Computed values

rigid-ion Morse (force field) gives ordered Sn₀.₇₅Ge₀.₂₅O₂ (C2/m) (biaxially strained by +1.5% in the (001) plane) a strain-induced change in total energy of 5.584 meV/atom and a ⟨σ∥⟩ (tension positive) of 5.209 GPa.
PBE+U gives GdOsB₄ (Pbam) a heat of formation of -0.53 eV/atom.
SevenNet-l3i5 (machine-learned potential) gives ordered Ge₀.₃Si₀.₇ (Cm) a cell volume per atom of 21.3 Å³/atom.
r2SCAN gives Mg2Ge2N3Cl3 (R3) a cell volume per atom of 15.2 Å³/atom.
LDA predicts that SbAlP₂ (R3m) has an electronic density of states near the Fermi level (within about 0.2 eV) of 0.148 states/eV per atom, a mean Fermi velocity ⟨vF⟩ of 4.731 10⁵ m/s, a C11 of 91.31 GPa, a C12 of 40.83 GPa, a C13 of 15.59 GPa and a C33 of 50.11 GPa.
PET-MAD-S 1.6 (machine-learned potential) gives HfZr₅N₆ (C2/m) a heat of formation of -1.97 eV/atom.
rSCAN predicts that Ni2AgIn3 (Cmmm) has an electronic density of states near the Fermi level (within about 0.2 eV) of 0.491 states/eV per atom.
Measurements on unstrained AlBO3 (R-3c) find a volume of 7.91 Å³/atom (diffraction). PET-OMat-S (machine-learned potential) gives calcite-type AlBO3 (R-3c) (-1.5% biaxial strain in the (0001) plane) a cell volume per atom of 8.0 Å³/atom.
As measured, unstrained LiF (Fm-3m) has a highest zone-centre phonon of 305.2 cm⁻¹. PBEsol gives wurtzite lithium fluoride (P6₃mc) (biaxially strained by +1% in the (112̄0) plane) (remark: without LO-TO splitting) a highest-frequency Γ mode without LO–TO splitting of 531 cm-1.
PBE predicts that PtAu (P4/mmm) has a frequency of the lowest Γ-point optical mode (negative values denote imaginary frequencies) of 94.54 cm-1.
HSEsol predicts that Ba₂CaOsO₆ (Fm3̄m) (at 12 GPa) has a maximum spin magnetic moment on a single atom of 1.447 μB.
r2SCAN gives WMoO6 (P4/mmm) a heat of formation of -2.14 eV/atom.
As measured, unstrained NiFe (P4/mmm) has a volume of 11.49 Å³/atom (diffraction). PBEsol predicts that NiFe (C2/m) (-1.5% biaxial strain in the (001) plane) has a cell volume per atom of 10.6 Å³/atom.
PW91 predicts that Ag3Cu3In2 (Pm) has an electronic density of states near the Fermi level (within about 0.2 eV) of 0.302 states/eV per atom.
rev-vdW-DF2 predicts that YSc₂Al₂N₅ (Immm) (remark: doubtful: it includes the strain energy of another functional's geometry) has a heat of formation of -1.63 eV/atom.
PBEsol gives Cu₂InSn (P4/mmm) (with the lattice vectors of Ag₂InSn) (remark: doubtful) an electronic density of states near the Fermi level (within about 0.2 eV) of 0.385 states/eV per atom.
Experiment gives MgO (rock-salt, Fm-3m) a band gap of 7.8 eV (approximate). HSE06@PBE predicts that wurtzite MgO (P63mc) has a computed bandgap of 5.07 eV.
PBE gives CaTiCl₅ (C2/c) a magnetic moment of 0.14 μB/atom.
In the lab, unstrained BaO2 (I4/mmm) shows a volume of 16.33 Å³/atom (diffraction). MACE-MPA-0 (machine-learned potential) predicts that tetragonal barium peroxide (biaxially strained by -0.8% in the (100) plane) has a cell volume per atom of 17.2 Å³/atom.
revPBE predicts that Ti4VCN4 (Immm) (-0.8% biaxial strain in the (001) plane) has a computed bandgap of 0.00 eV.
PBEsol gives ZrWC2 (P-6m2) (-2% biaxial strain in the (0001) plane) a strain along the (0001) plane normal of 0.734 %.
r2SCAN gives an atomically thin sheet of indium monoselenide (biaxial in-plane strain ε = +2%) a computed direct band gap of 2.193 eV.
MACE-MPA-0 (machine-learned potential) predicts that ordered Ga₀.₅Al₀.₅P (Cm) has a cell volume per atom of 20.9 Å³/atom.
r²SCAN+rVV10 predicts that WNb2ReS8 (Pmm2) (-2% biaxial strain in the (001) plane) has a computed bandgap of 0.00 eV.